DFT-PBE gives gallium phosphide (lattice parameters set to InP values) a shear modulus (Hill average) of 32.31 GPa, a Young's modulus (Hill average) of 61.19 GPa, an elastic constant C11 of 58.20 GPa, an elastic constant C12 of -1.44 GPa, an elastic constant C44 of 34.09 GPa and a Poisson's ratio (Hill average) of -0.053. Experimentally, unstrained GaP (zincblende, F-43m) has a shear modulus of 58 GPa (isotropic polycrystal average), a Young's modulus of 142.9 GPa (isotropic polycrystal average) and a Poisson's ratio of 0.307. SevenNet-l3i5+D3(BJ) (machine-learned potential) gives HfSiO4 [P2] a shear modulus (Hill average) of 13.66 GPa, a Young's modulus (Hill average) of 36.31 GPa, a Poisson's ratio (Hill average) of 0.329, a longitudinal speed of sound in a polycrystal of 3.304 km/s, a transverse speed of sound in a polycrystal of 1.668 km/s and an elastic Debye temperature of 224.5 K. In the lab, HfSiO4 (I41/amd) shows a Young's modulus of 297 GPa (powder, nanoindentation). DFT (LDA) predicts that ordered HgS$_{0.5}$Se$_{0.5}$ [R3m] (remark: doubtful) has a shear modulus (Hill average) of 14.91 GPa, a Young's modulus (Hill average) of 41.38 GPa, an elastic constant C11 of 86.95 GPa, an elastic constant C12 of 50.91 GPa, an elastic constant C13 of 45.76 GPa and an elastic constant C33 of 95.21 GPa. CHGNet 0.3.0 (machine-learned potential) predicts that cesium hexafluorostannate [P$\bar{3}$m1] has a shear modulus (Hill average) of 7.22 GPa, a Young's modulus (Hill average) of 19.32 GPa, an elastic constant C11 of 31.31 GPa, an elastic constant C12 of 15.39 GPa, an elastic constant C13 of 14.31 GPa and an elastic constant C33 of 28.22 GPa. MACE-MPA-0 (machine-learned potential) gives ordered RuGe$_{0.5}$Si$_{0.5}$ [P2$_1$] a shear modulus (Hill average) of 98.70 GPa, a Young's modulus (Hill average) of 247.1 GPa, a Poisson's ratio (Hill average) of 0.252, a longitudinal speed of sound in a polycrystal of 5.742 km/s, a transverse speed of sound in a polycrystal of 3.309 km/s and an elastic Debye temperature of 454.4 K. GFN1-xTB (tight binding) gives Cu [Fm-3m] a shear modulus (Hill average) of 17.83 GPa, a Young's modulus (Hill average) of 49.42 GPa, an elastic constant C11 of 86.68 GPa, an elastic constant C12 of 64.81 GPa, an elastic constant C44 of 24.75 GPa and a Poisson's ratio (Hill average) of 0.386. As measured, it has a shear modulus of 51.12 GPa (single crystal, 0 K, Hill average of ultrasonic pulse-echo single-crystal constants), a Young's modulus of 123 GPa (approximate), a C11 of 168.4 GPa (fcc), a C12 of 121.4 GPa (cubic, single crystal, 298 K), a C44 of 75.4 GPa (cubic, single crystal, 298 K) and a Poisson's ratio of 0.33 (polycrystal, cast). SevenNet-0 (machine-learned potential) gives Ba2SnPbO6 [P4/mmm] a shear modulus (Hill average) of 68.95 GPa, a Young's modulus (Hill average) of 172.4 GPa, an elastic constant C11 of 206.8 GPa, an elastic constant C12 of 79.52 GPa, an elastic constant C13 of 60.57 GPa and an elastic constant C33 of 220.7 GPa. PET-MAD-S 1.6 (machine-learned potential) gives Ti$_3$Nb$_3$Ga$_2$ [Pmm2] a shear modulus (Hill average) of 47.31 GPa and a Young's modulus (Hill average) of 124.2 GPa. DFT-PBE predicts that zinc-blende mercury selenide has a shear modulus (Hill average) of 13.68 GPa, a Young's modulus (Hill average) of 37.01 GPa, an elastic constant C11 of 51.41 GPa, an elastic constant C12 of 37.03 GPa and an elastic constant C44 of 21.02 GPa. As measured, it has a shear modulus of 14.8 GPa (isotropic average of measured elastic constants), a C11 of 61 GPa (cubic), a C12 of 51.9 GPa and a C44 of 22.7 GPa (ultrasonic wave velocities). GFN1-xTB (tight binding) gives WZ gallium arsenide (lattice parameters set to AlAs values) a shear modulus (Hill average) of 32.26 GPa, a Young's modulus (Hill average) of 87.06 GPa, an elastic constant C11 of 143.8 GPa, an elastic constant C12 of 79.64 GPa, an elastic constant C13 of 61.70 GPa and an elastic constant C33 of 173.5 GPa. As measured, unstrained GaAs (F-43m) has a shear modulus of 46.6 GPa and a Young's modulus of 119 GPa (single crystal). PET-OMat-S (machine-learned potential) predicts that YSc$_2$N$_3$ [Immm] has a shear modulus (Hill average) of 133.8 GPa and a Young's modulus (Hill average) of 319.7 GPa. MACE-MPA-0 (machine-learned potential) predicts that Zr$_5$C$_2$As$_3$ [R$\bar{3}$m] has a shear modulus (Hill average) of 85.70 GPa, a Young's modulus (Hill average) of 216.2 GPa, an elastic constant C11 of 270.2 GPa, an elastic constant C12 of 80.89 GPa, an elastic constant C13 of 114.4 GPa and an elastic constant C33 of 201.8 GPa. PET-OMat-S (machine-learned potential) predicts that HfNb$_7$N$_8$ [P2/m] has a shear modulus (Hill average) of 94.97 GPa and a Young's modulus (Hill average) of 255.8 GPa. Stillinger-Weber (force field) predicts that HgZnSSe [P3m1] has a shear modulus (Hill average) of 27.24 GPa, a Young's modulus (Hill average) of 72.17 GPa, an elastic constant C11 of 109.7 GPa, an elastic constant C12 of 52.36 GPa, an elastic constant C13 of 46.51 GPa and an elastic constant C33 of 108.4 GPa. SevenNet-l3i5 (machine-learned potential) gives MgTaInC [P$\bar{6}$m2] a shear modulus (Hill average) of 33.41 GPa, a Young's modulus (Hill average) of 89.94 GPa, an elastic constant C11 of 197.5 GPa, an elastic constant C12 of 75.69 GPa, an elastic constant C13 of 53.94 GPa and an elastic constant C33 of 136.2 GPa. MEAM (force field) gives bcc iron [Im$\bar{3}$m] a shear modulus (Hill average) of 86.81 GPa, a Young's modulus (Hill average) of 223.2 GPa, an elastic constant C11 of 243.2 GPa, an elastic constant C12 of 138.6 GPa, an elastic constant C44 of 121.9 GPa and a Poisson's ratio (Hill average) of 0.285. When it is measured, the shear modulus is 84 GPa (α, bcc), the Young's modulus is 197 GPa (refined iron), the C11 is 226 GPa (α, 298 K), the C12 is 138.1 GPa (bcc), the C44 is 118 GPa (bcc, single crystal, 298 K) and the Poisson's ratio is 0.28 (α, bcc). PET-OMAD-S (machine-learned potential) gives Y$_4$Pd$_4$SiBi [P4/m] a shear modulus (Hill average) of 29.29 GPa, a Young's modulus (Hill average) of 79.39 GPa, an elastic constant C11 of 126.4 GPa, an elastic constant C12 of 69.93 GPa, an elastic constant C13 of 79.66 GPa and an elastic constant C33 of 111.7 GPa. DFT-PBEsol predicts that ordered In$_{0.75}$Ga$_{0.25}$As$_{0.75}$P$_{0.25}$ [Amm2] has a shear modulus (Hill average) of 30.08 GPa, a Young's modulus (Hill average) of 77.43 GPa, a Poisson's ratio (Hill average) of 0.287, a Vickers hardness (empirical estimate) of 4.542 GPa, a longitudinal speed of sound in a polycrystal of 4.345 km/s and a transverse speed of sound in a polycrystal of 2.375 km/s. PET-MAD-S 1.6 (machine-learned potential) gives BeGeAs$_2$ [R3m] a shear modulus (Hill average) of 49.03 GPa, a Young's modulus (Hill average) of 118.4 GPa, an elastic constant C11 of 142.7 GPa, an elastic constant C12 of 37.14 GPa, an elastic constant C13 of 26.73 GPa and an elastic constant C33 of 141.4 GPa. DFT-PBE gives Cs3Cl2Br [P-6m2] a shear modulus (Hill average) of 5.03 GPa, a Young's modulus (Hill average) of 13.14 GPa, an elastic constant C11 of 15.95 GPa, an elastic constant C12 of 8.80 GPa and an elastic constant C13 of 7.20 GPa. DFT-PBEsol gives BaMg2Bi2 [P-3m1] a shear modulus (Hill average) of 22.49 GPa, a Young's modulus (Hill average) of 55.68 GPa, an elastic constant C11 of 66.57 GPa, an elastic constant C12 of 21.05 GPa and an elastic constant C13 of 21.02 GPa. r²SCAN+rVV10 gives metacinnabar (mercury sulfide) a shear modulus (Hill average) of 13.29 GPa, a Young's modulus (Hill average) of 37.18 GPa, an elastic constant C11 of 70.35 GPa, an elastic constant C12 of 56.81 GPa, an elastic constant C44 of 20.82 GPa and a Poisson's ratio (Hill average) of 0.399. As measured, HgS (F-43m) has a C11 of 81.3 GPa (cubic), a C12 of 62.2 GPa (β, 300 K) and a C44 of 26.4 GPa (cubic). DFT-PBEsol gives Al$_3$NAsSb [P3m1] (remark: doubtful: the cell is unstable against strain in DFT) a shear modulus (Hill average) of 21.88 GPa, a Young's modulus (Hill average) of 59.21 GPa, an elastic constant C11 of 80.86 GPa, an elastic constant C12 of 49.91 GPa, an elastic constant C13 of 50.84 GPa and an elastic constant C33 of 171.4 GPa. MACE-MPA-0 (machine-learned potential) gives SnGeS2 [P4/mmm] a shear modulus (Hill average) of 26.08 GPa, a Young's modulus (Hill average) of 69.22 GPa, an elastic constant C11 of 98.97 GPa, an elastic constant C12 of 71.51 GPa, an elastic constant C13 of 27.53 GPa and an elastic constant C33 of 148.9 GPa. PET-OMAD-S (machine-learned potential) predicts that Mo6PbSn [Pm-3] has a shear modulus (Hill average) of 105.2 GPa, a Young's modulus (Hill average) of 272.3 GPa, an elastic constant C11 of 417.8 GPa, an elastic constant C12 of 121.7 GPa and an elastic constant C44 of 83.45 GPa. GFN1-xTB (tight binding) predicts that ordered Si$_{0.5}$Ge$_{0.5}$ [P6$_3$mc] (lattice parameters set to SiSn values) has a shear modulus (Hill average) of 26.33 GPa, a Young's modulus (Hill average) of 69.13 GPa, an elastic constant C11 of 98.34 GPa, an elastic constant C12 of 42.50 GPa, an elastic constant C13 of 43.24 GPa and an elastic constant C33 of 99.27 GPa. DFT-PBEsol predicts that Ga2AlAs2Sb [P3m1] has a shear modulus (Hill average) of 35.78 GPa, a Young's modulus (Hill average) of 90.17 GPa, an elastic constant C11 of 115.7 GPa, an elastic constant C12 of 40.49 GPa, an elastic constant C13 of 31.48 GPa and an elastic constant C33 of 125.7 GPa. SevenNet-0 (machine-learned potential) gives ScZn$_2$Ge [P4/mmm] a shear modulus (Hill average) of 21.07 GPa, a Young's modulus (Hill average) of 58.69 GPa, an elastic constant C11 of 125.2 GPa, an elastic constant C12 of 90.36 GPa, an elastic constant C13 of 72.70 GPa and an elastic constant C33 of 107.4 GPa. DFT-PBEsol predicts that PbSi$_7$ [Pm] has a shear modulus (Hill average) of 42.73 GPa, a Young's modulus (Hill average) of 108.6 GPa, a Poisson's ratio (Hill average) of 0.271, a longitudinal speed of sound in a polycrystal of 5.961 km/s, a transverse speed of sound in a polycrystal of 3.342 km/s and an elastic Debye temperature of 395.8 K. SevenNet-l3i5 (machine-learned potential) gives ordered In$_{0.6}$Ga$_{0.2}$Al$_{0.2}$As [Cm] a shear modulus (Hill average) of 25.24 GPa and a Young's modulus (Hill average) of 65.58 GPa. PET-OMat-S (machine-learned potential) predicts that InGa$_2$P$_3$ [P6$_3$mc] (lattice parameters set to InGa$_2$As$_3$ values) has a shear modulus (Hill average) of 35.56 GPa, a Young's modulus (Hill average) of 79.46 GPa, an elastic constant C11 of 83.74 GPa, an elastic constant C12 of 14.05 GPa, an elastic constant C13 of 4.43 GPa and an elastic constant C33 of 98.30 GPa. PBE+D3(BJ) predicts that 3R-tungsten disulfide [R3m] has a shear modulus (Hill average) of 48.90 GPa, a Young's modulus (Hill average) of 117.6 GPa, an energy relative to the trigonal prismatic (2H) structure of 0.47 meV/atom and a Poisson's ratio (Hill average) of 0.203. In the lab, WS2 (P63/mmc) shows a Young's modulus of 302.4 GPa (monolayer).